Simulation summary

* monoclinic Hf3GeO8 in P2/m, at a pressure of 3 GPa: GGA-PBE calculated band gap 2.52 eV
* HfZrO4 in P-4m2, -2% biaxial strain in the (001) plane: r²SCAN average volume per atom 10.8 Å^3/atom
* trigonal Ta4WZrC6 in P3m1: PET-OMAD-S (machine-learned potential) formation energy -0.61 eV/atom
* hexagonal GaN, ε_[1-100] = +1%, uniaxial: GFN1-xTB (tight binding) (remark: without LO-TO splitting) highest optical phonon frequency at Γ 460 1/cm [experiment: unstrained GaN (P63mc): highest zone-centre phonon = 692 cm⁻¹ (300 K, inelastic x-ray scattering)]
* NaLiH2 in P4/mmm, +2% biaxial strain in the (001) plane: GGA-PBE directional harmonic mean hole mass ⟨1/m_h*⟩⁻¹ 0.718 m0, strain energy 1.713 meV per atom, average in-plane stress (σ_xx + σ_yy)/2 (tensile > 0) 1.144 GPa
* trigonal MgSnN2 in P3m1, at a pressure of 20 GPa: GGA-PBEsol cell parameter a 3.298 Å, c 5.261 Å, volumetric mass density 5.729 g/cm³, average distance from each atom to its closest neighbor 1.974 Å, min. Mg–1NN distance 1.974 Å, maximum first-shell Mg–neighbour separation r_max 2.013 Å
* tetragonal MgHgTe2 in P4/mmm: GGA-PBEsol volumetric mass density 7.476 g/cm³, average distance from each atom to its closest neighbor 2.982 Å, cell parameter a 4.217 Å, c 5.997 Å, average nearest-neighbor distance at the 6-coordinate Mg site 2.987 Å
* trigonal CsLi3S2 in P-3m1, (0001) biaxial strain, ε = -1%: r2SCAN+SOC directional harmonic mean hole mass ⟨1/m_h*⟩⁻¹ 2.616 m0
* trigonal Ca3SnI8 in P3m1, (0001) biaxial strain, ε = +0.5%: rev-vdW-DF2 (remark: doubtful) directional harmonic mean hole mass ⟨1/m_h*⟩⁻¹ 2.644 m0
* zinc-blende FeN in F-43m, -0.8% uniaxial strain along [110]: optB88-vdW average volume per atom 9.5 Å^3/atom [experiment: unstrained FeN (F-43m): volume = 9.99 Å³/atom (diffraction)]
* LiZn2 in P63/mmc, on the lattice of MgZn2: GGA-PBEsol (remark: doubtful) density of states within about 0.4 eV of the Fermi energy 0.293 states/eV per atom
* SnSi9 in I-4, on the lattice of GeSi9: HSE06@PBE calculated E_g^dir 1.737 eV
* orthorhombic HfRuSi4 in Amm2, at a pressure of 4 GPa: PET-OMat-S (machine-learned potential) average volume per atom 14.5 Å^3/atom
* LiF in Fm-3m: GGA-PBEsol static dielectric constant 8.7 [experiment: static permittivity = 9 (cubic)]
* tetragonal ScMn5Sn2C2 in I4/mmm: GGA-PBE formation energy -0.10 eV/atom
* orthorhombic Pb2ZrSnO6 in Amm2, (100) biaxial strain, ε = -1.5%: GGA-PBEsol conduction-band effective mass 0.31 m0
* monoclinic Ta2Nb3N5 in C2/m: r2SCAN+SOC density of states within about 0.2 eV of the Fermi energy 0.338 states/eV per atom
* PbGe in P3m1, on the lattice of SnGe: SCAN density of states within about 0.2 eV of the Fermi energy 0.241 states/eV per atom
* orthorhombic Ga7AlSb8 in Pmm2, (001) biaxial strain, ε = -1.6%: GGA-PBEsol average volume per atom 28.1 Å^3/atom
* rhombohedral Mg2HfSiO6 in R3, ε = +2.4% along [0001], all other strain components zero: PET-OMat-S (machine-learned potential) strain energy 4.630 meV per atom, longitudinal stress in uniaxial tension (+) or compression (−) 5.725 GPa
* rhombohedral NaLiBi2F12 in R-3m: SevenNet-0 (machine-learned potential) minimum optical phonon frequency ω_min at the Γ point (imaginary modes negative) -53.50 1/cm
* monoclinic Ti2SiGe in P2/m, (001) biaxial strain, ε = +3%: GGA-PBEsol maximum first-shell Si–neighbour separation r_max 2.938 Å, lattice strain Δd/d_0 of the (001) planes -2.045 %
* monoclinic Ta3Mo2CrN6 in C2/m, (001) biaxial strain, ε = -2.25%: GGA-PBEsol density of states within about 0.4 eV of the Fermi energy 0.370 states/eV per atom
* rhombohedral Ni2HfMnO6 in R3: PET-OMat-S (machine-learned potential) (remark: not the ground state) Voigt–Reuss–Hill shear modulus 79.37 GPa, VRH-averaged elastic modulus E 205.1 GPa, elastic stiffness constant C11 299.8 GPa, elastic stiffness constant C12 139.0 GPa, elastic stiffness constant C13 103.1 GPa, elastic stiffness constant C33 218.1 GPa
* tetragonal Sr2TiN2I2 in I4/mmm: GGA-PBEsol calculated band gap 0.24 eV
* MnSn2 in I4/mcm: GGA-PBEsol density of states within about 0.2 eV of the Fermi energy 0.567 states/eV per atom, degree of spin polarisation around E_F -33.23 %, highest spin moment of any atom 2.172 μ_B [experiment: ordered moment = 2.3 μB (tetragonal, for Mn, neutron diffraction)]
* tetragonal Al2Cu in I4/mmm, ε_[100] = +1%, uniaxial: EAM (force field) strain energy 0.831 meV per atom, longitudinal stress in uniaxial tension (+) or compression (−) 1.971 GPa
* orthorhombic HgMg2S2Se in Imm2: PW91 conduction-band effective mass 0.18 m0
* monoclinic IrCoNi2Si4 in Pm: SevenNet-0 (machine-learned potential) K_0 175 GPa
* rhombohedral InGa2AlO6 in R3, (0001) biaxial strain, ε = +0.5%: PW91 calculated E_g^dir 2.425 eV
* monoclinic CaHoV2O6 in Pc: PBE+U formation energy -3.13 eV/atom
* Pd4SiGe3 in I4mm: PBE+rVV10L calculated band gap 0.00 eV